{"compound": "hexagonal BN", "system": "conduction electrons", "method": "HSE06+SOC", "Seebeck coefficient at 300 K (doping 1e+18 per cm³) [μV/K]": -602, "Seebeck coefficient at 300 K (doping 1e+19 per cm³) [μV/K]": -405, "Seebeck coefficient at 300 K (doping 1e+20 per cm³) [μV/K]": -213, "Seebeck coefficient at 300 K (doping 1e+21 per cm³) [μV/K]": -66}
{"compound": "rhombohedral CdCl2", "space_group": "R-3m", "method": "r2SCAN+rVV10", "rms displacement at 298 K (Cd, c) [Å]": 0.187, "rms displacement at 298 K (Cd, perpendicular to c) [Å]": 0.115, "rms displacement at 298 K (Cl, c) [Å]": 0.143, "rms displacement at 298 K (Cl, perpendicular to c) [Å]": 0.132}
{"compound": "angelellite (Fe4O3(AsO4)2)", "method": "r2SCAN+U", "rms displacement at 298 K (O, a) [Å]": 0.083, "rms displacement at 298 K (O, b) [Å]": 0.081, "rms displacement at 298 K (O, c) [Å]": 0.083}
{"compound": "trigonal LaMgAuP2", "space_group": "P3m1", "method": "r²SCAN", "vibrational free energy (50 K) [meV/atom]": 32, "vibrational free energy (100 K) [meV/atom]": 27, "vibrational free energy (200 K) [meV/atom]": 7, "vibrational free energy (298 K) [meV/atom]": -24, "vibrational free energy (600 K) [meV/atom]": -161, "vibrational free energy (1000 K) [meV/atom]": -403}
{"compound": "hexagonal Hf6RhSb2", "space_group": "P-62m", "method": "r²SCAN", "superconducting gap [meV]": 0.023, "London penetration depth [nm]": 66, "coherence length [nm]": 2900, "Sommerfeld coefficient with phonon enhancement [mJ/(K² mol of formula units)]": 15, "states of both spins at Fermi level [per eV per atom]": 0.50, "plasma energy [eV]": 3.5}
{"compound": "Sc2InN", "space_group": "P63/mmc", "method": "r²SCAN", "plasma energy [eV]": 4.3, "root mean square Fermi speed [×10⁶ m/s]": 0.47, "states of both spins at Fermi level [per eV per atom]": 0.55, "electron phonon coupling lambda": 0.34, "transport electron phonon coupling": 0.40, "phonon energy below which half of the transport coupling lies [meV]": 24}
{"compound": "orthorhombic Al4VO7", "space_group": "Cmcm", "method": "r2SCAN+U", "volume [Å³/atom]": 11}
{"compound": "triclinic YZr4O9", "space_group": "P1", "method": "r²SCAN", "volume [Å³/atom]": 12}
{"compound": "Na2BeGeO4", "space_group": "P21/c", "method": "r²SCAN", "remark": "without LO-TO splitting", "highest zone-center phonon frequency [cm-1]": 912}
{"compound": "zinc-blende InSb", "space_group": "F-43m", "measured": "highest zone-centre phonon = 179.5 cm⁻¹ (300 K, THz-TDS and far-FTIR reflectivity)", "method": "r2SCAN+rVV10", "remark": "without LO-TO splitting", "highest zone-center phonon frequency [cm-1]": 177}
{"compound": "ZrTi7N8", "space_group": "Fm-3m", "system": "at 600 K", "method": "r²SCAN", "cubic forces at classical thermal displacements percent of harmonic": 20, "four phonon percent of heat carrying phonons scattering": 27}
{"compound": "orthorhombic LiCdPO4", "space_group": "Pna21", "method": "r²SCAN", "remark": "without LO-TO splitting", "highest zone-center phonon frequency [cm-1]": 1121}